Computed values

monoclinic Sr₅Ga₂ in C2/c | PET-OMAD-S (machine-learned potential) | Hill-averaged shear modulus G_H 7.63 GPa | VRH Young's modulus 20.13 GPa | VRH Poisson's ratio 0.320 | longitudinal sound speed in the polycrystalline material 2.852 km/s | polycrystalline transverse sound velocity 1.468 km/s | Θ_D (elastic) 144.7 K
monoclinic Au₆AgIn₃ in P2₁/m | PET-OMAD-S (machine-learned potential) | Hill-averaged shear modulus G_H 15.41 GPa | VRH Young's modulus 43.73 GPa | VRH Poisson's ratio 0.419 | longitudinal sound speed in the polycrystalline material 2.809 km/s | polycrystalline transverse sound velocity 1.051 km/s | Θ_D (elastic) 132.1 K
orthorhombic ordered Zr₁.₇₅Ti₀.₂₅Si in Amm2 | PET-OMat-S (machine-learned potential) | Hill-averaged shear modulus G_H 84.35 GPa | VRH Young's modulus 205.9 GPa | highest phonon frequency at q = 0 for the cell used in the calculation 341.8 cm-1 | formation energy referenced to the I4/mcm phases of Zr₂Si and Ti₂Si 20.94 meV/atom | VRH Poisson's ratio 0.221 | longitudinal sound speed in the polycrystalline material 6.365 km/s
tetragonal Sc₂AlN₃ in I4/mmm | PET-OMat-S+D3(BJ) (machine-learned potential) | Hill-averaged shear modulus G_H 164.9 GPa | VRH Young's modulus 394.4 GPa | VRH Poisson's ratio 0.196 | longitudinal sound speed in the polycrystalline material 10.15 km/s | polycrystalline transverse sound velocity 6.242 km/s | Θ_D (elastic) 939.8 K
K2HgSnTe4 in I-42m | r²SCAN | Hill-averaged shear modulus G_H 10.48 GPa | VRH Young's modulus 26.39 GPa | C11 29.82 GPa | C12 12.81 GPa | C13 8.15 GPa | C33 47.88 GPa
monoclinic InAl₂Ga₂P₃As₂ in Cm | PET-MAD-S 1.6 (machine-learned potential) | Hill-averaged shear modulus G_H 40.43 GPa | VRH Young's modulus 101.8 GPa | highest phonon frequency at q = 0 for the cell used in the calculation 422.5 cm-1 | formation energy referenced to the Imm2 phases of InAl₄P₃As₂ and InGa₄P₃As₂ 1.340 meV/atom | VRH Poisson's ratio 0.259 | empirically estimated Vickers hardness 6.105 GPa
cubic Ca₂RuH₆ in Fm3̄m | WC | Hill-averaged shear modulus G_H 44.32 GPa | VRH Young's modulus 106.7 GPa | C11 130.3 GPa | C12 25.10 GPa | C44 39.50 GPa | VRH Poisson's ratio 0.204
triclinic KSO₄ in P1̄ | r²SCAN | Hill-averaged shear modulus G_H 12.09 GPa | VRH Young's modulus 30.89 GPa | VRH Poisson's ratio 0.278 | longitudinal sound speed in the polycrystalline material 3.963 km/s | polycrystalline transverse sound velocity 2.198 km/s | Θ_D (elastic) 295.9 K
cubic Ni₃PdAl₄Pb₄ in P4̄3m | PET-OMat-S (machine-learned potential) | Hill-averaged shear modulus G_H 26.47 GPa | VRH Young's modulus 72.13 GPa | highest phonon frequency at q = 0 for the cell used in the calculation 238.6 cm-1 | formation energy referenced to the F4̄3m phases of NiAlPb and PdAlPb 2.969 meV/atom | VRH Poisson's ratio 0.362 | longitudinal sound speed in the polycrystalline material 3.776 km/s
monoclinic Au₄Ag₃In₂ in C2/m | PET-MAD-S 1.6 (machine-learned potential) | Hill-averaged shear modulus G_H 15.68 GPa | VRH Young's modulus 44.30 GPa | VRH Poisson's ratio 0.412 | longitudinal sound speed in the polycrystalline material 2.803 km/s | polycrystalline transverse sound velocity 1.083 km/s | Θ_D (elastic) 138.2 K
antifluorite Mg₂Si | r²SCAN | Hill-averaged shear modulus G_H 51.70 GPa | VRH Young's modulus 120.1 GPa | C11 129.5 GPa | C12 23.94 GPa | C44 51.00 GPa | VRH Poisson's ratio 0.161; vs lab value: shear modulus = 47.6 GPa (Voigt average from measured stiffnesses), Young's modulus = 120 GPa (antifluorite), C11 = 121 GPa (single crystal, 298 K, adiabatic), C12 = 22 GPa, C44 = 46 GPa, Poisson's ratio = 0.18
monoclinic ordered Hg₀.₆Zn₀.₄Te in C2 | Stillinger-Weber (force field) | Hill-averaged shear modulus G_H 16.40 GPa | VRH Young's modulus 44.00 GPa | VRH Poisson's ratio 0.342 | longitudinal sound speed in the polycrystalline material 3.069 km/s | polycrystalline transverse sound velocity 1.506 km/s | Θ_D (elastic) 159.5 K